DFT results

Crystal  Space group  Case  Method  Computed widest DOS gap near the Fermi level EF [eV]  Computed highest occupied to lowest unoccupied eigenvalue gap [eV]  expt.
CdO  R3m  Bi substitutional on Cd (site 2 of 3), 1 in every 21 substituted  DFT-HSE06  1.238  0.000  undoped CdO (Fm-3m): band gap 0.8 eV
Cd₄P₇Te  P1  large pair separation  rev-vdW-DF2  0.214  0.214  -